{"compound": "Ag2InY5", "space_group": "#140", "system": "Mg dopant on an In site, 1 in 4", "method": "GGA-PBEsol", "ΔE_sub [eV]": 1.33}
{"compound": "CoFe3Mn3 (11-20) surface", "space_group": "#160", "system": "3.6 Å film", "method": "GGA-PBEsol", "remark": "not the ground state; doubtful", "WF [eV]": 4.12}
{"compound": "Cl2OOs", "space_group": "#71", "system": "sheet, 2 layers", "method": "HSE06+D3(BJ)", "remark": "doubtful", "WF [eV]": 5.34}
{"compound": "BrCsF6", "space_group": "#148", "method": "HSE", "unit-cell parameter a [Å]": 8.063, "lattice constant c [Å]": 8.165, "mass per unit volume [g/cc]": 3.542, "average nearest-neighbor distance ⟨d_NN⟩ [Å]": 2.029, "Br–neighbour distance averaged over the 6 closest atoms [Å]": 1.864, "observed": "a = 7.799, c = 7.963 Å (diffraction)"}
{"compound": "ordered CdS0.5Te0.5", "space_group": "#6", "method": "AM05", "theoretical maximum gap around the Fermi energy [eV]": 0.222, "theoretical occupied-unoccupied gap [eV]": 0.222}
{"compound": "Al4GaIn3N6P2", "space_group": "#8", "method": "PET-OMAD-S (machine-learned potential)", "G_H [GPa]": 64.49, "Young's modulus E in the Hill approximation [GPa]": 166.7, "ω_max(Γ) of the simulation cell [cm⁻¹]": 632.6, "mixing energy relative to Ga2Al2N3P and In2Al2N3P in the Cmm2 structure [meV atom⁻¹]": 14.77, "Voigt-Reuss-Hill Poisson ratio ν_VRH": 0.292, "calculated Vickers hardness (empirical relation) [GPa]": 9.739}
{"compound": "Co5Cu5Ru2", "space_group": "#156", "system": "Au dopant on a Co site (site 5 of 5), 20% Au", "method": "r²SCAN", "mean density of states in a window of roughly ±0.4 eV centred on E_F [states/eV per atom]": 0.667, "electron spin polarization in an energy window around E_F [%]": -10.28, "total magnetic moment per cell [μB]": 8.424, "largest atomic spin magnetic moment [μB]": 1.987}
{"compound": "TiAuZnGa", "space_group": "Pmmm", "system": "neutral Ga-on-Au antisite, 32-atom cell, from the pure elements", "method": "GGA-PBEsol", "ΔE_f [eV]": -0.32}
{"compound": "stannite Cu2GeHgS4", "system": "Pb dopant on a Hg site, 1 in 4", "method": "GGA-PBEsol", "ΔE_sub [eV]": 0.22}
{"compound": "LaRh2Si2", "space_group": "#139", "method": "HSE", "remark": "doubtful: it includes the strain energy of another functional's geometry", "heat of formation [eV/atom]": -1.28}
{"compound": "LaPdCuSn2", "space_group": "P21/m", "method": "PET-OMat-S (machine-learned potential)", "G_H [GPa]": 22.97, "Young's modulus E in the Hill approximation [GPa]": 63.04, "Voigt-Reuss-Hill Poisson ratio ν_VRH": 0.372, "aggregate compressional wave velocity V_P [km/s]": 3.747, "polycrystalline transverse sound velocity [km/s]": 1.690, "Θ_D (elastic) [K]": 200.8}
{"compound": "CdGe2Na6", "space_group": "#12", "system": "Sb dopant on a Cd site, 1 in 4", "method": "r2SCAN+SOC", "mean density of states in a window of roughly ±0.4 eV centred on E_F [states/eV per atom]": 0.257}